Calculations on Li4NdTe3 (space group R-3m) with r2SCAN meta-GGA yield a ΔH_f of -1.31 eV per atom. Calculations on Cd2 Nd1 (space group No. 227) with DFT (PBE) yield a ΔH_f of -0.31 eV per atom. With r2SCAN meta-GGA, we obtain for C3 Lu2 N6 (space group No. 167) a ΔH_f of -0.92 eV per atom. With r2SCAN+rVV10, we obtain for Au1 Cs1 Hg1 (space group No. 63) a ΔH_f of -0.20 eV per atom. Calculations on Ba1 F6 Ni2 (space group No. 225) with r2SCAN meta-GGA yield a ΔH_f of -2.89 eV per atom. Calculations on Mn1 O1 (space group No. 2) with r2SCAN meta-GGA yield a ΔH_f of -1.74 eV per atom. As measured, Mn1 O1 (Fm-3m) has a formation enthalpy of -385.2 kJ/mol (powder, tabulated thermochemical value). With r2SCAN meta-GGA, we obtain for Ag1 As1 S4 Zn1 (space group No. 82) a ΔH_f of -0.33 eV per atom. Calculations on Br6 Tc1 V1 (space group No. 162) with r2SCAN+U+rVV10 yield a ΔH_f of -0.84 eV per atom. Calculations on Ca2HfTiO6 (space group P21/c) with r2SCAN meta-GGA yield a ΔH_f of -3.54 eV per atom. With r2SCAN meta-GGA, we obtain for Cs2SnTe3 (space group C2/m) a ΔH_f of -0.89 eV per atom. Calculations on Al2 Pu1 Zn2 (space group No. 139) with DFT (PBE) yield a ΔH_f of -0.24 eV per atom. Calculations on B19 Fe10 Mn10 (space group No. 1) with r2SCAN meta-GGA yield a ΔH_f of -0.35 eV per atom.